Calculations on Co$_{\mathrm{Al}}$ in chalcopyrite CuAlS$_{2}$ (1 out of 8) with PBEsol yield a net spin magnetisation per cell of 2 Bohr magnetons and a maximum spin magnetic moment on a single atom of 1.602 Bohr magnetons.
Calculations on the (110) face of beryllium hydride (BeH$_{2}$) in I$\bar{4}$2d (t$_{film}$ = 5.6 Å) with PBEsol+D3 yield an E$_{surf}$ of 1.22 J/m².
With HSEsol, we obtain for the (100) face of sodium indium gallium selenide (Na$_{2}$InGaSe$_{4}$) in I$\bar{4}$ (t$_{film}$ = 10.1 Å) an ionization potential of 5.95 eV.
With PBEsol, we obtain for the (110) face of Ag-Cu compound AgCu$_{6}$ in Immm (t$_{film}$ = 8.4 Å) a work function φ of 4.85 eV.
Calculations on Rb$_{3}$HCl$_{2}$ in P$\bar{3}$m1 with HSE12 yield a calculated direct band gap of 5.126 eV.
Calculations on CoTeO3 in Pnma with PBEsol (remark: not the ground state) yield a bulk modulus K of 112 GPa.
Calculations on Ge$_{\mathrm{Si}}$ (site 3 of 3) in iron titanium silicide (Fe$_{4}$TiSi$_{3}$) in P4/mmm (1 out of 12) with HSE06 yield a calculated widest gap in the density of states around E$_{F}$ of 1.068 eV and a calculated gap between the highest occupied and lowest unoccupied levels of 1.068 eV.
With r²SCAN+rVV10, we obtain for a 2D slab of lanthanum lead iodide (La$_{2}$PbI$_{2}$) in P$\bar{3}$m1 (3L) an ionization potential of 4.54 eV.
When Zr2Al3 (Fdd2) is measured, the formation enthalpy is -298 kJ/mol (orthorhombic Al3Zr2 type (oF40), 298 K, solution calorimetry in liquid Al). With PBEsol, we obtain for the Zr-Al compound Zr$_{2}$Al$_{3}$ in Fdd2 a ΔE$_{f}$ of -0.53 eV/atom.
With HSEsol, we obtain for the (11$\bar{2}$0) face of hafnium telluride (HfTe) in P$\bar{6}$m2 (t$_{film}$ = 9.2 Å) (remark: doubtful: it includes the strain energy of another functional's geometry) an E$_{surf}$ of 1.29 J/m².
Calculations on Co substituting for Ga in hexagonal GaTe in P63/mmc (1 in 16) with TASK yield a net spin magnetisation per cell of 2.027 Bohr magnetons and a maximum spin magnetic moment on a single atom of 2.087 Bohr magnetons.
Calculations on neutral H$_{\mathrm{i}}$ in hafnium zirconium antimonide (Hf$_{2}$Zr$_{3}$Sb$_{3}$) in P6$_{3}$/mcm (relative to the pure elements, supercell of 32 atoms) with OFR2 (remark: doubtful: it includes the strain energy of another functional's geometry) yield an E$_{f}$ of -0.96 eV.
Calculations on neutral V$_{\mathrm{Pt}}$ in Ru-Pt compound RuPt in R$\bar{3}$m (platinum-rich, 32 atoms/cell) with OFR2 (remark: doubtful: it includes the strain energy of another functional's geometry) yield an E$_{f}$ of 1.52 eV.
Calculations on the (10$\bar{1}$0) face of scandium platinum telluride (Sc$_{6}$PtTe$_{2}$) in P$\bar{6}$2m (t$_{film}$ = 6.7 Å) with r2SCAN yield an E$_{surf}$ of 0.87 J/m².
Calculations on the (001) face of chromium rhodium telluride (CrRh$_{2}$Te$_{4}$) in C2/m (t$_{film}$ = 11.8 Å) with HSE06 yield a work function φ of 4.94 eV.
Calculations on neutral V$_{\mathrm{Nb}}$ in titanium niobium silicide (TiNbSi$_{4}$) in C2/m (relative to the pure elements, supercell of 36 atoms) with WC (remark: doubtful: it includes the strain energy of another functional's geometry) yield an E$_{f}$ of 1.83 eV.
With PET-OMAD-S (machine-learned potential), we obtain for barium molybdenum oxide (Ba$_{3}$Mo$_{2}$O$_{9}$) in R$\bar{3}$c an arithmetic mean of the Voigt and Reuss shear moduli of 28.62 GPa, an E$_{VRH}$ of 76.14 GPa, a C11 of 149.5 GPa, a C12 of 62.48 GPa, a C13 of 32.99 GPa and a C33 of 125.5 GPa.
With r²SCAN+SOC, we obtain for the Ca-Ir-Zn compound CaIr$_{2}$Zn$_{4}$ in I4/mmm a D(E) averaged from about 0.2 eV below to about 0.2 eV above E$_{F}$ of 0.504 states/eV per atom.
Calculations on a 2D slab of titanium sulfide (TiS$_{2}$) in C2/m (3L) with HSE06+D3(BJ) (remark: doubtful: this k-mesh is coarse for a metal) yield an electron affinity (EA) of 5.65 eV.
Calculations on Ti$_{3}$CN$_{2}$ in P2$_{1}$/m with r²SCAN+D3(BJ)-ATM+SOC yield a D(E) averaged from about 0.4 eV below to about 0.4 eV above E$_{F}$ of 0.347 states/eV per atom.
With WC, we obtain for La$_{\mathrm{Ti}}$ in Ti-Sn compound Ti$_{3}$Sn in Pm$\bar{3}$m (1 out of 24) a D(E) averaged from about 0.4 eV below to about 0.4 eV above E$_{F}$ of 1.458 states/eV per atom.
Calculations on neutral V$_{\mathrm{As}}$ (site 3 of 4) in As$_{8}$Te$_{3}$ in C2/m (tellurium-rich, 33 atoms/cell) with r²SCAN+D3(BJ) yield an E$_{f}$ of 0.27 eV.
With PBEsol, we obtain for lanthanum hafnium zirconium oxide (La$_{2}$HfZrO$_{7}$) in Imma a calculated widest gap in the density of states around E$_{F}$ of 3.973 eV and a calculated gap between the highest occupied and lowest unoccupied levels of 3.973 eV.
Calculations on neutral Co$_{\mathrm{Pt}}$ in Fe-Co-Pt compound FeCo$_{2}$Pt in P4/mmm (supercell size: 32 atoms) with PBEsol+DMFT yield a largest paramagnetic-state d-shell local moment at long times of 2.491 Bohr magnetons and a largest instantaneous d-electron local moment of 2.749 Bohr magnetons.
Calculations on a sheet of CaSb2F12 in C2 (2 layers) with HSE06+D3(BJ) yield a calculated direct band gap of 7.387 eV.
With r2SCAN, we obtain for the (110) surface of La2Rh2Au in Cmmm (7.6 Å film) a work function φ of 2.57 eV.
With r2SCAN, we obtain for a neutral Co vacancy in hexagonal Co3Ir3MoW in P-6m2 (24-atom simulation cell) (remark: doubtful) a net spin magnetisation per cell of 10.35 Bohr magnetons.
Calculations on neutral V$_{\mathrm{Al}}$ (site 2 of 2) in La-Ag-Al compound LaAg$_{6}$Al$_{6}$ in C2/m (relative to the pure elements, supercell of 26 atoms) with HSE06 (remark: doubtful: it includes the strain energy of another functional's geometry) yield an E$_{f}$ of 0.75 eV.
With r²SCAN+SOC, we obtain for lanthanum rhodium silicide (LaRhSi$_{2}$) in P2$_{1}$/m (remark: doubtful: it includes the strain energy of another functional's geometry) a ΔE$_{f}$ of -0.98 eV/atom.
Calculations on neutral V$_{\mathrm{Al}}$ (site 2 of 2) in Ga$_{4}$Al$_{2}$PAs$_{5}$ in Pm (supercell size: 24 atoms) with DD-PBE0 yield a calculated widest gap in the density of states around E$_{F}$ of 0.679 eV and a calculated gap between the highest occupied and lowest unoccupied levels of 0.000 eV.
With PBEsol, we obtain for the Ca-Ag-Ga compound Ca$_{4}$Ag$_{2}$Ga in R$\bar{3}$m a minimum optical phonon frequency ω$_{min}$ at the Γ point (imaginary modes negative) of 60.15 cm-1.
With r²SCAN+D3(BJ), we obtain for Ba2CaUO6 in P21/c a mean atomic volume of 16.2 A^3/atom.